We ran DFT-r2SCAN on triclinic C6H22Br4N2Sn in P-1, no. 2 (at 1 GPa) and found that its mean electron mass is 1.02 electron masses. When orthorhombic K2CuAgHf2Se6 in Amm2, no. 38 (on the lattice of K2CuAgHf2S6) is calculated with DFT-HSE06, the onset of strong absorption (10 per μm) is 2.440 eV, the reflectance at 589 nm is 27.89 %, the refractive index at 589 nm is 3.221, the extinction coefficient at 589 nm is 0.224, the refractive index at 193 nm is 2.477 and the extinction coefficient at 193 nm is 1.588. We ran DFT (LDA) on ScPb2TaO6 in I4/m (remark: doubtful: it includes the strain energy of another functional's geometry) and found that its energy of formation is -2.74 eV per atom. When cubic BaSrTiRuO6 in F-43m, no. 216 (+4.5% uniaxial strain along [111], other dimensions held) is calculated with DFT-PBEsol, the density of states within about 0.2 eV of the Fermi level is 0.271 states/eV per atom, the spin polarisation near the Fermi level is -65.64 %, the largest spin moment on one atom is 1.160 μB, the energy relative to the unstrained cell is 22.52 meV/atom and the uniaxial stress, positive in tension is 12.70 GPa. When Ni3CuAl4 in Pmmm (on the lattice of Pt3CuAl4) is calculated with AM05, the density of states within about 0.2 eV of the Fermi level is 0.382 states/eV per atom. When tetragonal Sr3Sc2O6 in I4/mmm, no. 139 is calculated with DFT-HSE06, the calculated smallest direct gap is 4.034 eV. We ran rVV10 on monoclinic C2H5F6N2Bi in P2_1/c, no. 14 and found that its lowest optical phonon at the zone centre (negative if imaginary) is 28.78 cm⁻¹. When tetragonal YCu2Ni2In in P-4m2, no. 115 is calculated with mBEEF, the density of states within about 0.4 eV of the Fermi level is 0.629 states/eV per atom. When tetragonal LaPt3B in P4mm, no. 99 is calculated with DFT-PBEsol, the lowest optical phonon at the zone centre (negative if imaginary) is 83.36 cm⁻¹. We ran DFT-r2SCAN on PbOsF6 in R-3 and found that its net moment is 0.25 μB per atom. We ran optB88-vdW on tetragonal MnSn2 in I4/mcm, no. 140 and found that its density of states within about 0.2 eV of the Fermi level is 0.700 states/eV per atom, its spin polarisation near the Fermi level is -17.42 % and its largest spin moment on one atom is 2.729 μB. When it is measured, the ordered moment is 2.3 μB (tetragonal, for Mn, neutron diffraction). We ran r2SCAN+SOC on orthorhombic HfZrTaNbSn2 in Aem2, no. 39 and found that its volume is 21.0 Å³ per atom. When monoclinic Ba2Nb3O8 in C2/m, no. 12 is calculated with DFT-PBEsol, the density of states within about 0.4 eV of the Fermi level is 0.380 states/eV per atom. When C15 ScAl2 is calculated with DFT-PBEsol, the density is 3.082 g/cm³, the mean distance to the nearest neighbour is 2.814 Å, the lattice constant a is 7.527 Å and the mean distance from the Sc site to its 16 nearest neighbours is 3.155 Å. Experiment gives ScAl2 (Fd-3m) a density of 3.017 g/cm³ (X-ray density) and a = 7.58 Å (powder XRD). When NbPt4S6Se4 in P3m1 (+1.6% uniaxial strain along [11-20]) is calculated with rev-vdW-DF2, the density of states within about 0.4 eV of the Fermi level is 0.281 states/eV per atom, the energy relative to the unstrained cell is 1.985 meV/atom and the uniaxial stress, positive in tension is 2.026 GPa. When trigonal Mo2Ge in P-31m, no. 162 is calculated with DFT (LDA), the density of states within about 0.2 eV of the Fermi level is 0.533 states/eV per atom.